W2MoS6 (space group Cm), +1.2% biaxial strain in the (001) plane / PBE+D3(BJ) / lattice constant a: 12.32 Å / lattice constant b: 3.194 Å / lattice constant c: 9.469 Å / density: 6.852 g/cm³ / mean distance to the nearest neighbour: 2.402 Å / shortest distance from W to its first shell of neighbours: 2.395 Å
MoW₂Si₆ (space group C2/m), biaxially strained by -1% in the (010) plane / r2SCAN meta-GGA / lattice constant a: 8.359 Å / lattice constant b: 3.223 Å / lattice constant c: 9.535 Å / density: 8.837 g/cm³ / mean distance to the nearest neighbour: 2.566 Å / shortest distance from Si to its first shell of neighbours: 2.553 Å
Nb₂HfN₃ (space group P2/m), P = 15 GPa / r2SCAN meta-GGA / lattice constant a: 5.395 Å / lattice constant b: 3.093 Å / lattice constant c: 7.567 Å / density: 10.69 g/cm³ / mean distance to the nearest neighbour: 2.171 Å / shortest distance from Hf to its first shell of neighbours: 2.161 Å
PtIrSi₂ (space group P2₁/m), biaxially strained by +1.5% in the (100) plane / DFT (PBEsol) / lattice constant a: 5.375 Å / lattice constant b: 3.604 Å / lattice constant c: 6.125 Å / density: 12.41 g/cm³ / mean distance to the nearest neighbour: 2.420 Å / shortest distance from Ir to its first shell of neighbours: 2.402 Å
GaInO₃ (space group R-3), -1.5% axial strain in the [11-20] direction / DFT (PBE) / lattice constant a: 5.313 Å / lattice constant c: 14.36 Å / density: 6.674 g/cm³ / mean distance to the nearest neighbour: 2.004 Å / shortest distance from In to its first shell of neighbours: 2.124 Å / longest distance from In to its first shell of neighbours: 2.322 Å
mu-Co₇Nb₆ (space group R-3m) / DFT (PBEsol) / lattice constant a: 4.808 Å / lattice constant c: 25.68 Å / density: 9.399 g/cm³ / mean distance to the nearest neighbour: 2.502 Å / shortest distance from Nb to its first shell of neighbours: 2.613 Å / longest distance from Nb to its first shell of neighbours: 3.083 Å
Ta2O5 (space group Pmm2), +3% uniaxial strain along [010] / DFT (PBEsol) / lattice constant a: 3.838 Å / lattice constant b: 7.529 Å / lattice constant c: 6.112 Å / density: 8.308 g/cm³ / mean distance to the nearest neighbour: 1.939 Å / shortest distance from O to its first shell of neighbours: 1.920 Å; vs measured: unstrained Ta2O5 (phase not stated): density 8.2 g/cm³ (given as specific gravity)
CdI2-type MgI2 (space group P-3m1), +1.6% biaxial strain in the (0001) plane / r²SCAN+D3(BJ) / lattice constant a: 4.220 Å / lattice constant c: 6.840 Å / density: 4.378 g/cm³ / mean distance to the nearest neighbour: 2.939 Å / shortest distance from Mg to its first shell of neighbours: 2.939 Å / longest distance from Mg to its first shell of neighbours: 2.939 Å; vs measured: unstrained MgI2 (CdI2 type, P-3m1): a = 4.14 Å; unstrained MgI2 (P-3m1): density 4.43 g/cm³ (observed density)
Al₅HfCaSb₅ (space group Cm), biaxially strained by +1% in the (010) plane / DFT (PBEsol) / lattice constant a: 13.98 Å / lattice constant b: 3.958 Å / lattice constant c: 11.11 Å / density: 5.808 g/cm³ / mean distance to the nearest neighbour: 2.815 Å / shortest distance from Sb to its first shell of neighbours: 2.698 Å
calcite-type GaBO₃ / DFT (PBEsol) / lattice constant a: 4.590 Å / lattice constant c: 14.17 Å / density: 4.952 g/cm³ / mean distance to the nearest neighbour: 1.505 Å / shortest distance from O to its first shell of neighbours: 1.382 Å / longest distance from O to its first shell of neighbours: 1.382 Å; vs measured: a = 4.566, c = 14.176 Å (single crystal, 100 K, single-crystal X-ray diffraction)
rocksalt ZrN (space group Fm-3m) / DFT (PBEsol) / lattice constant a: 4.552 Å / density: 7.410 g/cm³ / mean distance to the nearest neighbour: 2.276 Å; vs measured: a = 4.577 Å (fcc), density 7.349 g/cm³ (NaCl type, X-ray density)
TiAl₂SrO₆ (space group R32), P = 7.5 GPa / r2SCAN meta-GGA / lattice constant a: 5.137 Å / lattice constant c: 12.70 Å / density: 4.898 g/cm³ / mean distance to the nearest neighbour: 1.899 Å / shortest distance from O to its first shell of neighbours: 1.808 Å / longest distance from O to its first shell of neighbours: 1.969 Å
WCoP (space group Pnma) / DFT (PBEsol) / lattice constant a: 5.737 Å / lattice constant b: 3.711 Å / lattice constant c: 6.685 Å / density: 12.78 g/cm³ / mean distance to the nearest neighbour: 2.236 Å / shortest distance from Co to its first shell of neighbours: 2.169 Å
CuLiF₂ (space group P4/mmm) / DFT (PBE) / lattice constant a: 3.286 Å / lattice constant c: 4.111 Å / density: 4.058 g/cm³ / mean distance to the nearest neighbour: 2.056 Å
zincblende GaSb, +3% axial strain in the [111] direction / DFT (PBE) / lattice constant a: 6.252 Å / density: 5.208 g/cm³ / mean distance to the nearest neighbour: 2.697 Å / shortest distance from Sb to its first shell of neighbours: 2.697 Å / longest distance from Sb to its first shell of neighbours: 2.739 Å / mean transverse strain: -0.509 %; vs measured: unstrained GaSb (F-43m): a = 6.096 Å (300 K); unstrained GaSb (zincblende, F-43m): density 5.614 g/cm³
Ge₂Si (space group I-4m2), biaxially strained by -2% in the (110) plane / r2SCAN meta-GGA / lattice constant a: 3.943 Å / lattice constant c: 16.38 Å / density: 4.524 g/cm³ / mean distance to the nearest neighbour: 2.391 Å / shortest distance from Ge to its first shell of neighbours: 2.384 Å / longest distance from Ge to its first shell of neighbours: 2.421 Å
Ga2Al2PSb3 (space group Pm), +2.25% biaxial strain in the (001) plane / DFT (PBEsol) / lattice constant a: 7.087 Å / lattice constant b: 4.306 Å / lattice constant c: 7.190 Å / density: 4.463 g/cm³ / mean distance to the nearest neighbour: 2.539 Å / shortest distance from Ga to its first shell of neighbours: 2.401 Å
WSnO₅ (space group I4mm), P = 20 GPa / DFT (PBEsol) / lattice constant a: 5.261 Å / lattice constant c: 7.417 Å / density: 6.189 g/cm³ / mean distance to the nearest neighbour: 1.811 Å / shortest distance from Sn to its first shell of neighbours: 1.931 Å / longest distance from Sn to its first shell of neighbours: 1.955 Å
Ni₂Ca₄O₇ (space group Cmce) / PBE+U / lattice constant a: 12.12 Å / lattice constant b: 5.305 Å / lattice constant c: 10.02 Å
ZnCuAsF (space group P3m1), P = 6 GPa / DFT (PBEsol) / lattice constant a: 3.778 Å / lattice constant c: 5.008 Å / density: 5.979 g/cm³ / mean distance to the nearest neighbour: 2.196 Å / mean distance from the Cu site to its 5 nearest neighbours: 2.358 Å
HfSrP₂ (space group R-3m) / DFT (PBEsol) / lattice constant a: 3.851 Å / lattice constant c: 20.42 Å / density: 6.231 g/cm³ / mean distance to the nearest neighbour: 2.726 Å / shortest distance from Hf to its first shell of neighbours: 2.643 Å / longest distance from Hf to its first shell of neighbours: 2.643 Å
Na3GdAu2In6 (space group P63/mmc) / PBE+U / lattice constant a: 9.765 Å / lattice constant c: 7.608 Å
CeSrO₃ (space group P3m1), biaxially strained by -1.5% in the (0001) plane / DFT (PBE) / lattice constant a: 3.804 Å / lattice constant c: 6.178 Å / density: 5.915 g/cm³ / mean distance to the nearest neighbour: 2.302 Å / shortest distance from Ce to its first shell of neighbours: 2.163 Å / longest distance from Ce to its first shell of neighbours: 2.547 Å; vs measured: unstrained CeSrO3 (perovskite, Pnma): density 5.854 g/cm³ (from unit-cell volume)
AlGa₂AsSb₂ (space group Imm2), biaxially strained by -3% in the (001) plane / r2SCAN meta-GGA / lattice constant a: 4.111 Å / lattice constant b: 4.120 Å / lattice constant c: 18.39 Å / density: 5.170 g/cm³ / mean distance to the nearest neighbour: 2.542 Å / shortest distance from Ga to its first shell of neighbours: 2.491 Å